DFT results

At the MACE-MPA-0 (machine-learned potential) level, PbVS₃ (space group P6₃/mmc, hexagonal) shows an E_f of -0.58 eV atom⁻¹.

At the PET-OMat-S (machine-learned potential) level, PtCoNi2Si8 (space group P4mm) shows a G_H of 41.22 GPa, a modulus of elasticity (Hill average) of 113.1 GPa, an elastic modulus C11 of 215.8 GPa, an elastic modulus C12 of 94.24 GPa, an elastic modulus C13 of 126.8 GPa and an elastic modulus C33 of 196.0 GPa.

At the SevenNet-0+D3(BJ) (machine-learned potential) level, rock-salt MgSe (space group Fm-3m) shows an atomic volume of 20.1 A^3/atom.

At the r²SCAN level, PtCo3Si4 (space group R3) shows a density of electronic states g(E) within roughly 0.2 eV on either side of the Fermi level of 0.413 states/eV per atom.

According to PET-MAD-S 1.6 (machine-learned potential), HfTiV₂Si₄ (space group Pmmm, orthorhombic) has a lowest zone-center optical phonon frequency (negative if imaginary) of -69.66 cm⁻¹.

At the MACE-MPA-0 (machine-learned potential) level, Ge₂Si (space group Pmn2₁, orthorhombic) (-1.5% uniaxial strain along [001]) shows an atomic volume of 22.1 A^3/atom.

According to PBE, Cs₂Ge₂Br₃I₃ (space group Pmmm, orthorhombic) (at 1.5 GPa) has an atomic volume of 37.2 A^3/atom.

At the PBE level, Li₂HfMoO₆ (space group C2, monoclinic) (-0.8% biaxial strain in the (010) plane) shows a length of lattice vector a of 5.057 Å, a lattice constant b of 9.835 Å, a c of 5.086 Å, a density of 5.137 g/cm^3, a mean nearest-neighbor separation of 1.959 Å and a d_min(Hf–first shell) of 2.032 Å.

At the PBE level, ZnSe shows a length of lattice vector a of 5.737 Å, a density of 5.079 g/cm^3, a mean nearest-neighbor separation of 2.484 Å, a d_min(Se–first shell) of 2.484 Å and a distance from Se to its farthest first-shell neighbor of 2.484 Å. In the lab, ZnSe (F-43m) shows a = 5.667 Å (zinc blende, 300 K) and a density of 5.26 g/cm³ (cubic).

According to PET-OMat-S (machine-learned potential), CuSe (space group P4/nmm) (remark: doubtful: it includes the strain energy of another functional's geometry) has an E_f of -0.08 eV atom⁻¹. Experimentally, CuSe (P63/mmc) has a formation enthalpy of -39.6 kJ/mol (at 298 K, by calorimetry).

According to PBE, AgCu₃Al (space group R3m, rhombohedral) has a product of resistivity and electron mean free path along the c direction of 11.15 10⁻¹⁶ Ω m².

According to PBE, a sheet of BiTeCl (+1.6% uniaxial strain along a shortest lattice vector) (remark: doubtful) has an electron affinity (EA) of 4.05 eV.

At the r²SCAN level, WP (space group P6̄m2, hexagonal) (+1% uniaxial strain along [11-20]) shows a density of electronic states g(E) within roughly 0.2 eV on either side of the Fermi level of 0.380 states/eV per atom and a Fermi-surface average of v_F of 6.789 10⁵ m/s.

At the LDA level, RuNi₂Cu₂ (space group C2/m, monoclinic) shows a density of electronic states g(E) within roughly 0.2 eV on either side of the Fermi level of 1.541 states/eV per atom, a degree of spin polarisation around E_F of -6.30 % and a maximum spin magnetic moment on a single atom of 0.313 Bohr magnetons.

At the r²SCAN level, NaS (space group P6₃/mmc, hexagonal) (at 6 GPa) shows an atomic volume of 18.8 A^3/atom. In experiments on NaS (R-3m) at ambient pressure, the volume is 26.23 Å³/atom (diffraction).

At the PET-OMat-S (machine-learned potential) level, Ti₂AlC MAX phase (remark: without LO-TO splitting) shows a highest phonon wavenumber at q = 0 (without LO–TO splitting) of 649 cm⁻¹.